First-principles data

compound  symmetry  system  measured  theory  remark  result
Ca3PbSn2Te6  #12  -  -  r2SCANh+SOC  -  volume per atom 32.8 A^3/atom
half-Heusler PtSbSc  -  -  -  GGA-PBEsol  -  lowest zone-center optical phonon frequency (negative if imaginary) 158.0 cm-1; average lattice thermal conductivity at 300 K 13.20 W m⁻¹ K⁻¹; κl,avg (300 K, no isotope scattering) 13.29 W m⁻¹ K⁻¹
GaInSTe  #6  -2% (001) biaxial strain  -  DSH  -  computed bandgap energy 1.17 eV
MgSn5Te6  #12  -  -  r²SCAN  -  CBM effective mass 0.22 m_e
Lu2RuNi3  R-3m  -  -  PET-OMat-S (machine-learned potential)  -  bulk modulus K 140 GPa
TiW2  Fd-3m  -  -  HSE06  doubtful: it includes the strain energy of another functional's geometry  ΔE (vs. P-3m1 phase) 92.82 meV per atom
Ti3NbCo4Ni2Al2  Cm  -  -  r²SCAN  -  computed bandgap energy 0.00 eV
CdI4Li2  #111  -  -  LDA  -  total (electronic + ionic) dielectric constant 5.9
AsCdGe2MgP3  #1  -  -  GGA-PBEsol  doubtful  total (electronic + ionic) dielectric constant 14.1
GeHf  #194  wurtzite starting geometry  -  r²SCAN  -  ΔHf -0.33 eV per atom
Al4As4InSb  #160  -1% (11-20) biaxial strain  -  HSE06  -  volume per atom 24.9 A^3/atom
MgZn5CdTe7  Cm  -  -  HSE06  -  volume per atom 30.5 A^3/atom
ClSSb  #12  -  -  HSE03  -  computed direct gap Eg,dir 2.246 eV
CoGa5La  #123  -  -  WC  -  average DOS within approximately ±0.2 eV of the Fermi level 0.337 states/eV per atom
HgZn4STe4  R3m  +1% uniaxial strain along [1-100], other dimensions held  -  PET-MAD-S 1.6 (machine-learned potential)  -  lowest zone-center optical phonon frequency (negative if imaginary) 22.04 cm-1
As2Se3  #62  -  As2Se3 (P21/c): formation enthalpy = -85.9 kJ/mol, or -0.178 eV per atom (at 298 K, by fluorine combustion calorimetry)  SCAN  doubtful: it includes the strain energy of another functional's geometry  ΔHf -0.11 eV per atom
SrPt3Ag2  P6/mmm  -  -  HSE06  doubtful: it includes the strain energy of another functional's geometry  ΔHf -0.46 eV per atom
AlInS3  #161  -1.5% uniaxial deformation along [0001]  -  r²SCAN  -  elastic strain energy 1.711 meV per atom; tension-positive uniaxial stress -1.871 GPa
Ag4SnSb  P4/mmm  +1.5% biaxial strain in the (110) plane  -  r2SCAN+SOC  doubtful  elastic strain energy 2.318 meV per atom
BiTi2  #139  +1% (100) biaxial strain  -  r²SCAN  -  average DOS within approximately ±0.2 eV of the Fermi level 1.054 states/eV per atom; elastic strain energy 1.468 meV per atom; average in-plane normal stress (+ tensile, − compressive) 1.229 GPa
AlLaZn  #44  +1% (001) biaxial strain  -  GGA-PBEsol  -  volume per atom 22.4 A^3/atom
Ga3AlN3P  P3m1  -  -  GGA-PBEsol  -  volume per atom 13.2 A^3/atom
NaCl-type ScSe  -  -2% (001) biaxial strain  -  MACE-MPA-0 (machine-learned potential)  -  lowest zone-center optical phonon frequency (negative if imaginary) 190.4 cm-1
Al2Fe2GaZn  #38  -  -  EV93  -  average DOS within approximately ±0.4 eV of the Fermi level 0.742 states/eV per atom
AgBaSi  #194  -  -  GGA-PBEsol  -  average DOS within approximately ±0.2 eV of the Fermi level 0.801 states/eV per atom; polycrystalline shear modulus in the Voigt-Reuss-Hill approximation 21.14 GPa; polycrystalline Young's modulus (Hill) 55.85 GPa; c11 90.16 GPa; c12 53.38 GPa; c13 30.53 GPa
MgNbNi2  #123  -  -  r²SCAN  -  D_calc 7.024 g/cc; mean NN distance 2.645 angstrom; cell parameter a 2.814 angstrom; cell length c 7.004 angstrom; mean bond length between the Ni site and its 12 nearest neighbours 2.705 angstrom
NaCl-type AsIn  -  +1% (001) biaxial strain  unstrained AsIn (F-43m): volume = 27.79 Å³/atom (diffraction)  vdW-DF3-opt2  -  volume per atom 23.7 A^3/atom
AuCCrHf2  #123  under 4 GPa pressure  -  GGA-PBEsol  -  lowest zone-center optical phonon frequency (negative if imaginary) 91.20 cm-1
AgBa2CuP2  #187  -  -  PET-OMat-S (machine-learned potential)  -  polycrystalline shear modulus in the Voigt-Reuss-Hill approximation 31.51 GPa; polycrystalline Young's modulus (Hill) 78.97 GPa; c11 102.3 GPa; c12 38.06 GPa; c13 28.65 GPa; c33 87.35 GPa
BaCd2AgZn  Fmm2  -  -  optB86b-vdW  -  volume per atom 25.3 A^3/atom
Cl6K2RbSc  #148  +1.5% uniaxial deformation along [11-20]  -  GGA-PBEsol  without LO-TO splitting  highest Γ-point phonon frequency 283 cm-1
Ca2LiOP  #123  -  -  HSE06  -  computed direct gap Eg,dir 1.251 eV